When Li2SiN2 [No. 139] is calculated with LDA (remark: without LO-TO splitting), the maximum zone-center phonon frequency (no LO-TO splitting) is 1280 cm-1.
In experiments on Mg3NSb (Pm-3m), the smallest direct gap is 1.3 eV (film, 295 K, optical absorption onset). When Mg3NSb [Pm-3m] (at 6 GPa) is calculated with HLE17, the calculated minimum direct band gap is 1.625 eV.
When Heusler Co2FeSn [Fm-3m] is calculated with SevenNet-0 (machine-learned potential), the incompressibility is 192 GPa.
We ran PBEsol on Ag2ZnSiS4 [I-4] and found that its mean electronic dielectric constant ε_∞ is 6.936, its directionally averaged long-wavelength refractive index is 2.634 and its double refraction (n_e − n_o) is -0.070.
When Nb2AsP [No. 160] (at the lattice parameters of Hf2AsP) is calculated with LDA, the DOS within ~0.2 eV of E_F is 0.881 states/eV per atom and the ⟨v_F⟩ is 4.050 10⁵ m/s.
When PdScSi [No. 194] is calculated with PBEsol+DMFT, the highest long-lived on-site d-electron moment in the paramagnetic (PM) phase is 0.026 μB, the maximum equal-time d-shell moment is 0.777 μB and the mass enhancement factor is 1.008.
We ran HSE06 on Cu2CaSiS4 [No. 121] and found that its calculated minimum direct band gap is 3.288 eV.
When ZnCsSb [No. 160] is calculated with HSE06 (remark: doubtful: it includes the strain energy of another functional's geometry), the ΔE_f is -0.4 eV/atom.
We ran MACE-MPA-0 (machine-learned potential) on In2Al5As4Sb3 [R3m] and found that its incompressibility is 54 GPa.
When MoTiGe4 [No. 12] (at the lattice parameters of VMoGe4) is calculated with r2SCAN, the DOS within ~0.2 eV of E_F is 0.328 states/eV per atom, the Drude plasma energy ħω_p averaged over directions is 4.833 eV and the (ρλ)_avg over directions is 14.28 10⁻¹⁶ Ω m².
When LaZn2Ca [No. 225] is calculated with OFR2, the mean atomic volume is 24 Å3/atom.
We ran r2SCAN on magnesium hafnate (MgHfO3) [No. 148] and found that its density is 7.266 g/cm^3, its ⟨d_NN⟩ is 2.033 angstrom, its a is 5.303 angstrom and its mean bond length between the Hf site and its 6 nearest neighbours is 2.098 angstrom.
We ran r2SCAN on AlGaB2P4 [No. 6] and found that its wavenumber of the lowest-lying optical phonon at the Brillouin zone centre (negative if imaginary) is 97.56 cm-1.
When FrOsF6 [R-3] is calculated with HISS (remark: doubtful), the effective mass of electrons is 6.39 m0.
We ran vdW-DF2 on AlIn2Y [No. 123] and found that its mean atomic volume is 25 Å3/atom.
When Cs2KRuH6 [Fm-3m] is calculated with LDA (remark: doubtful: the result may have an error that comes from the set-up or the analysis), the largest on-site spin moment is 0.588 μB.